Simulation summary

Experimentally, Th (Fm-3m) has a volume of 32.86 Å³/atom (diffraction). Calculations on alpha-thorium with r2SCAN+SOC yield a volume of 32 Å3/atom.
Calculations on SnSi7 (P-43m, #215) with HSE06 yield a calculated band-gap energy of 0.7 eV.
With rev-vdW-DF2, we obtain for a sheet of WMoS2Se2 (Pm, #6) (1-layer-thick film) (remark: doubtful) an E_vac − E_CBM of 4.5 eV.
Calculations on a TiSi2-type titanium digermanide(100) slab (6.3 Å thin film) with optB88-vdW yield a mean density of states in a window of roughly ±0.2 eV centred on E_F of 0.844 states/eV per atom.
Calculations on TiPdSi2 (Pmc21, #26) with PBEsol yield a volume of 15 Å3/atom.
With SCAN, we obtain for a 4H-silicon carbide(10-10) slab (hydrogen-terminated film, 10.7 Å thick) an E_vac − E_CBM of 2.3 eV.
Calculations on Se_I in FeOCl-type titanium nitride iodide (sublattice concentration 1/8) with MACE-MPA-0+D3(BJ) (machine-learned potential) yield a substitution energy of 0.9 eV.
Calculations on GeSi3 (R3m) with r2SCAN yield a calculated band-gap energy of 0.7 eV.
With r2SCAN, we obtain for Hg_Ga in IGZO (R3m, #160) (sublattice concentration 1/4) a lattice constant a of 3.369 Å, a lattice constant c of 25.77 Å, a mean dopant-site bond length (CN = 5) of 2.143 Å and a volume change per atom of 3.575 %.
Calculations on Au_Cd in a sheet of cadmium bromide (sublattice concentration 1/12) with r2SCAN yield an ionization potential (IP) of 6.6 eV.
With PET-MAD-S 1.6 (machine-learned potential), we obtain for the (11-20) surface of MgZn2Te3 (P3m1) (8.7 Å film) a surface formation energy of 0.3 J m-2.
With PBEsol, we obtain for Pb5Se3Te2 (C2/m) a calculated band-gap energy of 0.3 eV.
With LDA, we obtain for a NbPt2(110) slab (Immm, #71) (9.1 Å thin film) a workfunction of 5.1 eV.
Calculations on neutral v_Rh in rhodium monotelluride (P63/mmc, #194) (32-atom supercell, Rh-rich conditions) with PET-MAD-S 1.6 (machine-learned potential) yield a formation energy of -0.3 eV.
With PET-MAD-S 1.6 (machine-learned potential), we obtain for Ti_In in YInN2 (P4/mmm, #123) (sublattice concentration 1/8) a substitution energy of -3.8 eV.
Calculations on a δ-AuSn(11-20) slab (8.6 Å thin film) with rev-vdW-DF2 (remark: doubtful: it includes the strain energy of another functional's geometry) yield a surface formation energy of 0.8 J m-2.
Calculations on the (11-20) surface of Zn4SSe3 (R3m) (3.9 Å film) with r2SCAN yield an E_vac − E_CBM of 3.1 eV.
With PBEsol, we obtain for a zinc-blende SnGe(110) slab (hydrogen-terminated film, 8.6 Å thick) a surface energy referenced to the bulk and molecular H2 of 0.421 J m-2.
Calculations on a ZrTi2N3(001) slab (Immm, #71) (9.3 Å thin film) with PBE yield a nearest-neighbor distance averaged over all atoms of 2.104 Å, a z_max − z_min of the slab's atomic positions of 7.726 Å and a shortest interatomic distance of 2.033 Å.
Calculations on a Li4PH(001) slab (I41/a, #88) (15.1 Å thin film) with HSE06@PBE yield an E_vac − E_CBM of 1.8 eV.
With PBE, we obtain for N substituting for O in BaSrMgTeO6 (F-43m) (16.7% N) a net spin magnetisation per cell of 1 μ_B and a largest local magnetic moment (spin contribution) of 0.278 μ_B.
Calculations on Nb_Mo in TaWMo2 (Fm-3m, #225) (sublattice concentration 1/16) with PBE yield a mean density of states in a window of roughly ±0.4 eV centred on E_F of 0.490 states/eV per atom.
Calculations on a Hf2Au(110) slab (I4/mmm, #139) (9.1 Å thin film) with WC yield a mean density of states in a window of roughly ±0.2 eV centred on E_F of 1.326 states/eV per atom.
With HSE06@PBE, we obtain for neutral O_i in GeSi5N8 (Pm, #6) (supercell of 28 atoms) a calculated largest E_g near the Fermi energy of 5.405 eV and a calculated energy gap between occupied and unoccupied states of 5.405 eV.